Calculated properties

titanium(III) oxychloride (TiOCl) [No. 59] by MS2 => unit cell dimension a 3.393 Å, b 3.776 Å, unit-cell parameter c 8.485 Å; vs observed: a = 3.365 Å (short in-plane axis, on the paper's own axes)
VAgK2S4 [No. 70] by optB88-vdW => unit cell dimension a 5.800 Å, b 12.823 Å, unit-cell parameter c 21.977 Å; vs observed: a = 5.807, b = 12.939, c = 22.296 Å (diffraction, on the paper's own axes)
zircon-type holmium orthophosphate by vdW-DF2 => unit cell dimension a 6.996 Å, unit-cell parameter c 6.154 Å; vs observed: a = 6.882, c = 6.025 Å (tetragonal)
In2Li2GeSe6 [No. 9] by LAK => unit cell dimension a 13.071 Å, b 7.620 Å, unit-cell parameter c 13.010 Å, angle between the a and c axes 109.88 deg; vs observed: a = 12.723, b = 7.453, c = 12.67 Å (single crystal, 296 K, single-crystal diffraction, on the paper's own axes)
chalcopyrite ZnSiP2 [I-42d] by revPBE+D3 => elastic stiffness constant C33 144 GPa, elastic stiffness constant C44 73.7 GPa, elastic stiffness constant C66 71.6 GPa
rhombohedral Bi [R-3m] by HSE06+D3 => elastic stiffness constant C33 53.7 GPa, elastic stiffness constant C44 30.6 GPa, elastic stiffness constant C66 35.5 GPa; vs observed: C33 38.11 GPa (single crystal, ultrasonic pulse echo), C44 11.23 GPa (single crystal, 298 K, adiabatic), C66 19.41 GPa (290 K, ultrasonic pulse echo)
calcium magnesium silicide (CaMgSi) [No. 62] by LDA => unit cell dimension a 7.301 Å, b 4.345 Å, unit-cell parameter c 8.132 Å; vs observed: a = 7.482, b = 4.432, c = 8.313 Å (on the paper's own axes)
hausmannite (trimanganese tetraoxide) by RPBE (remark: without LO-TO splitting) => ω_max(Γ) 572 cm-1; vs observed: highest zone-centre phonon 660 cm⁻¹ (tetragonal spinel, single crystal, 300 K, Raman scattering)